DFT results

PdScSi in P-62m
functional: MACE-MPA-0 (machine-learned potential)
remark: without LO-TO splitting
highest phonon wavenumber at q = 0 (without LO–TO splitting): 323 cm^-1

AlPt2Sc3 in Immm, under biaxial strain of -3% in the (001) plane
functional: DFT-HSE06
remark: without LO-TO splitting
highest phonon wavenumber at q = 0 (without LO–TO splitting): 403 cm^-1

Fr2BaSrF6 in Fm-3m, -2% biaxial strain in the (111) plane
functional: DFT-PBEsol
remark: doubtful: the cell may not be fully relaxed; without LO-TO splitting
highest phonon wavenumber at q = 0 (without LO–TO splitting): 437 cm^-1

Hf2SnSiO8 in Immm
functional: SevenNet-l3i5 (machine-learned potential)
remark: without LO-TO splitting
highest phonon wavenumber at q = 0 (without LO–TO splitting): 775 cm^-1

Mg6PbO8 in Fm-3m
functional: PBEsol+D3(BJ)
remark: without LO-TO splitting
highest phonon wavenumber at q = 0 (without LO–TO splitting): 604 cm^-1

ZrTa5 in Cmmm, fixed Ta5Nb cell
functional: PET-OMat-S (machine-learned potential)
remark: without LO-TO splitting
highest phonon wavenumber at q = 0 (without LO–TO splitting): 184 cm^-1

InMgF6 in Fm-3m
functional: DFT-r2SCAN
remark: without LO-TO splitting
highest phonon wavenumber at q = 0 (without LO–TO splitting): 573 cm^-1

Ag3AsSe4 in P-43m
functional: DFT-r2SCAN
remark: without LO-TO splitting
highest phonon wavenumber at q = 0 (without LO–TO splitting): 233 cm^-1

BaZn3Al4 in P4/mmm
functional: PET-MAD-S 1.6 (machine-learned potential)
remark: without LO-TO splitting
highest phonon wavenumber at q = 0 (without LO–TO splitting): 280 cm^-1

PtMgLiAs in F-43m
functional: DFT-PBEsol
remark: without LO-TO splitting
highest phonon wavenumber at q = 0 (without LO–TO splitting): 339 cm^-1

Ag2Ga2GeO6 in C2/m, at 12 GPa
functional: DFT-PBEsol
remark: without LO-TO splitting
highest phonon wavenumber at q = 0 (without LO–TO splitting): 651 cm^-1

C2H3AgClN in P2_1/m
functional: rVV10
remark: without LO-TO splitting
highest phonon wavenumber at q = 0 (without LO–TO splitting): 3021 cm^-1

WMoSi4 in Cmmm
functional: PET-MAD-S 1.6 (machine-learned potential)
remark: without LO-TO splitting
highest phonon wavenumber at q = 0 (without LO–TO splitting): 439 cm^-1

CaF2 in Fm-3m
functional: DFT-r2SCAN
remark: without LO-TO splitting
highest phonon wavenumber at q = 0 (without LO–TO splitting): 328 cm^-1
experiment: highest zone-centre phonon = 320 cm⁻¹ (fluorite, Raman spectroscopy)

Cs2Li3I5 in C2/m, at 4 GPa
functional: DFT-PBEsol
remark: without LO-TO splitting
highest phonon wavenumber at q = 0 (without LO–TO splitting): 382 cm^-1

Ga5PAs3Sb in R3m
functional: N12
remark: without LO-TO splitting
highest phonon wavenumber at q = 0 (without LO–TO splitting): 356 cm^-1

GaRhHfMg in F-43m
functional: DFT-r2SCAN
remark: without LO-TO splitting
highest phonon wavenumber at q = 0 (without LO–TO splitting): 276 cm^-1

MgHg2Zn3Te6 in P3m1, -1.2% uniaxial strain along [0001]
functional: DFT-r2SCAN
remark: without LO-TO splitting
highest phonon wavenumber at q = 0 (without LO–TO splitting): 278 cm^-1

Sn4Au2Pd in R-3m, uniaxial ε_[0001] = +3%, ε⊥ = 0
functional: DFT-r2SCAN
remark: without LO-TO splitting
highest phonon wavenumber at q = 0 (without LO–TO splitting): 151 cm^-1

AlGa3N3As in Pm, +2.4% (001) biaxial strain, out-of-plane dimension fixed
functional: DFT-PBEsol
remark: without LO-TO splitting
highest phonon wavenumber at q = 0 (without LO–TO splitting): 577 cm^-1

SnLi2BeS4 in I-4
functional: DFT-r2SCAN
remark: without LO-TO splitting
highest phonon wavenumber at q = 0 (without LO–TO splitting): 509 cm^-1

IrFe4 in I4/m
functional: SevenNet-0 (machine-learned potential)
remark: without LO-TO splitting
highest phonon wavenumber at q = 0 (without LO–TO splitting): 302 cm^-1

wurtzite cadmium sulphide in P6_3mc, -1.5% uniaxial strain parallel to [1-100]
functional: optB86b-vdW
remark: without LO-TO splitting
highest phonon wavenumber at q = 0 (without LO–TO splitting): 292 cm^-1
experiment: CdS (F-43m): highest zone-centre phonon = 246 cm⁻¹ (film, 4.1 nm, 100 K, in situ resonant Raman)

Al3GaN2Sb2 in P3m1
functional: DFT-PBEsol
remark: without LO-TO splitting
highest phonon wavenumber at q = 0 (without LO–TO splitting): 687 cm^-1

PbHgAg2S2Te2 in Fmm2
functional: DFT-r2SCAN
remark: without LO-TO splitting
highest phonon wavenumber at q = 0 (without LO–TO splitting): 241 cm^-1

Cd2Pt in Fm-3m
functional: DFT-PBEsol
remark: without LO-TO splitting
highest phonon wavenumber at q = 0 (without LO–TO splitting): 142 cm^-1

AgCuFr2O4 in Amm2, uniaxial ε_[100] = +3%, ε⊥ = 0
functional: DFT-HSE06
remark: without LO-TO splitting
highest phonon wavenumber at q = 0 (without LO–TO splitting): 632 cm^-1

SnIn2ZnN4 in I-4, +4.5% shear deformation between [100] and [001]
functional: PET-OMat-S+D3(BJ) (machine-learned potential)
remark: without LO-TO splitting
highest phonon wavenumber at q = 0 (without LO–TO splitting): 602 cm^-1

In3Ru in P4_2/mnm
functional: DFT-PBEsol
remark: without LO-TO splitting
highest phonon wavenumber at q = 0 (without LO–TO splitting): 249 cm^-1

AgRuHfY in P4mm
functional: DFT-HSE06
remark: without LO-TO splitting
highest phonon wavenumber at q = 0 (without LO–TO splitting): 188 cm^-1

Mg2Sr3BaSb4 in Cm
functional: MACE-MPA-0 (machine-learned potential)
remark: without LO-TO splitting
highest phonon wavenumber at q = 0 (without LO–TO splitting): 223 cm^-1

LiK2P in R3m
functional: HSEsol
remark: without LO-TO splitting
highest phonon wavenumber at q = 0 (without LO–TO splitting): 302 cm^-1